ordered Zr$_{0.5}$Ti$_{0.5}$O$_2$ (100) surface [I$\bar{4}$m2], 3.9-Å-thick slab | HSE06 | calculated band gap 5.34 eV [experiment: bulk Zr0.5Ti0.5O2 (alloy, Pbcn): band gap = 3.65 eV (diffuse reflectance at room temperature)]
m-hafnia (001) surface, 5.2-Å-thick slab | HSE06@PBE | calculated band gap 6.16 eV [experiment: bulk HfO2 (monoclinic, P21/c): band gap = 5.8 eV]
ordered Ta$_{0.5}$Nb$_{0.5}$C [P4/mmm] | MACE-MPA-0 (machine-learned potential) (remark: without LO-TO splitting) | highest zone-center phonon frequency 538 cm⁻¹
hcp Pt [P63/mmc], (11-20) surface, 4.1 Å film | PW91 | work function 5.29 eV [experiment: Pt (fcc, Fm-3m): work function = 5.65 eV (polycrystal)]
LuLa [P-6m2], (11-20) surface, 10.6 Å film | revPBE+D3(BJ) | work function 2.68 eV
rutile titania (001) surface [P4$_2$/mnm], 5.9-Å-thick slab | PBEsol | electron affinity 4.22 eV [experiment: TiO2 (rutile, P42/mnm): electron affinity = 4 eV (single crystal, vacuum-reduced n-type, derived using Au work function 4.9 eV, Au Schottky barrier height)]
V$_3$S$_4$ (trivanadium tetrasulfide) [P6$_3$/m], (0001)-oriented surface, 8.0-Å-thick slab | PBEsol | density of states within about 0.2 eV of the Fermi level 0.876 states/eV per atom
Sn$_8$CuAu [C222] | MACE-MPA-0 (machine-learned potential) (remark: without LO-TO splitting) | highest zone-center phonon frequency 130 cm⁻¹
CrO$_3$ (chromium(VI) oxide) [Ama2], chlorine at the oxygen position (site 2 of 3), on 1 of 24 sublattice sites | LDA | net spin moment of the cell 1 μB | largest spin moment on one atom 0.959 μB
Pt$_3$NiSi$_4$ [Pm], arsenic at the silicon position (next to 1 Ni, 5 Pt and 2 Si), 6.25% As-doped | r2SCAN | density of states within about 0.4 eV of the Fermi level 0.276 states/eV per atom
ordered W$_{0.5}$Mo$_{0.5}$Te$_2$ [Cm], two-dimensional (2D) nanosheet, N = 2 layers | BLYP | calculated band gap 0.97 eV
InSc$_2$N$_3$ (001) surface [Immm], 9.6-Å-thick slab | PBEsol | ionization potential 3.79 eV
ScHoSb$_2$ [R$\bar{3}$m] | PBEsol | volume 26.6 Å³ per atom
ordered In$_{0.2}$Ga$_{0.6}$Al$_{0.2}$P$_{0.4}$As$_{0.6}$ [Cm] | r2SCAN | formation energy -0.49 eV per atom
SnGa (10$\bar{1}$0) surface [P6$_3$/mmc], 7.6-Å-thick slab | PBE | surface energy 0.40 J/m²
Fe$_2$Sr$_3$O$_5$Br$_2$ [I4/mmm], cadmium at the iron position, on 1 of 4 sublattice sites | r2SCAN+rVV10 (remark: not the ground state) | net spin moment of the cell 13.96 μB | largest spin moment on one atom 3.732 μB
W$_2$MoS$_6$, two-dimensional (2D) nanosheet | PBE | electron affinity 4.01 eV
SnPbHg$_2$S$_4$ [Cmmm] | SevenNet-0 (machine-learned potential) | volume 23.8 Å³ per atom
ordered In$_{0.5}$Al$_{0.5}$P [Pmc2$_1$], neutral aluminum on the indium site, cell size N$_{atoms}$ = 32 | PBEsol | mean outward shift of the defect site's first shell of neighbours -0.138 Å | largest shift of a host atom 0.141 Å
Si$_2$CGe [R3m] | GFN1-xTB (tight binding) | density of states within about 0.4 eV of the Fermi level 0.122 states/eV per atom
Cr$_2$MoSi$_6$ [C222], neutral molybdenum vacancy defect, cell size N$_{atoms}$ = 36 | LDA | calculated gap between filled and empty levels 0.000 eV
Zn$_3$Pb$_2$BaO$_6$ [C2] | PBE (remark: doubtful) | mean electron effective mass 1.67 electron masses
cassiterite (stannic oxide), (100)-oriented surface, 4.8-Å-thick slab | LDA | electron affinity 6.58 eV [experiment: SnO2 (P42/mnm): electron affinity = 4.5 eV]
GaNiS$_2$Br$_2$ [Pmm2], neutral interstitial sulfur, supercell size: 24 atoms, reference: pure elements | PET-OMat-S (machine-learned potential) (remark: doubtful: it includes the strain energy of another functional's geometry) | formation energy 0.77 eV
ordered Ge$_{0.5}$Sn$_{0.5}$O$_2$ (010) surface [Cmmm], 6.6-Å-thick slab | r2SCAN | surface energy 1.15 J/m²
AlNbO4 [P21], (100) surface, 4.9 Å film | PBEsol | ionization potential 7.60 eV
ordered WGe$_{0.5}$Si$_{1.5}$ [Pm] | r2SCAN+rVV10 | density of states within about 0.4 eV of the Fermi level 0.115 states/eV per atom
ordered In$_{0.6}$Ga$_{0.4}$P$_{0.6}$Sb$_{0.1}$As$_{0.3}$ [Pm] | PBE | volume 26.0 Å³ per atom
ZnGeN$_2$ (zinc germanium nitride) [P2$_1$/c], (010)-oriented surface, 15.9-Å-thick slab | PBEsol | electron affinity 4.43 eV
Co3Ni2Si10 [C2/m], (100) surface, 10.9 Å film | PBEsol | surface energy 2.13 J/m²
ScLuO3 [C2/m], (001) surface, 5.9 Å film | PBEsol | ionization potential 5.92 eV
MnNaAs [P4/nmm], neutral sodium vacancy defect, cell size N$_{atoms}$ = 24 | PBEsol | mean outward shift of the defect site's first shell of neighbours -0.035 Å | largest shift of a host atom 0.110 Å